Simulation summary

compound  space group  case  expt.  theory  result
beta-WP2  -  (010) face, 5.6 Å thick  -  BLYP  density of electronic states g(E) within roughly 0.2 eV on either side of the Fermi level 0.776 states/eV per atom
TaMnIrAl  F-43m  -  -  DFT-LDA  bulk modulus K 269 GPa
phoenicochroite (CrPb2O5)  -  neutral vacancy on the Pb sublattice (3-fold site), 32-atom host supercell  CrPb2O5 (C2/m): band gap 2.2 eV (film, spectral photoconductivity)  HSEsol  calculated widest gap in the density of states around EF 2.067 eV; calculated energy gap between occupied and unoccupied states 2.067 eV
MnReS4  P-1  -  -  DFT-LDA  volume per atom 16.3 Å^3/atom
CrGaO3  R3c  -  -  optB86b-vdW+U  maximum spin magnetic moment on a single atom 2.942 μ_B
In3Ga2As4Sb  Imm2  -  -  MACE-MPA-0 (machine-learned potential)  volume per atom 28.6 Å^3/atom
NiAgCu2  I-4m2  -  -  r2SCAN meta-GGA  density of electronic states g(E) within roughly 0.2 eV on either side of the Fermi level 0.446 states/eV per atom; mean Fermi velocity ⟨vF⟩ 6.055 10⁵ m/s
YF3  P-3m1  (10-10) face, 13.6 Å thick  -  PBE0@PBE  EA 0.97 eV
Sr2ZrTiO6  I4/m  (100) face, 11.4 Å thick  -  rigid-ion Morse (force field)  surface energy σ 1.73 J m-2
Ir4Cd  R-3m  (10-11) surface, 9.5 Å film  -  DFT-LDA  calculated band gap Eg 0.00 eV
FeSi  P63/mmc  -  -  SevenNet-l3i5 (machine-learned potential)  volume per atom 11.2 Å^3/atom
Al4P2S3  P-6m2  (11-20) face, 7.5 Å thick  -  vdW-DF-cx  density of electronic states g(E) within roughly 0.2 eV on either side of the Fermi level 0.504 states/eV per atom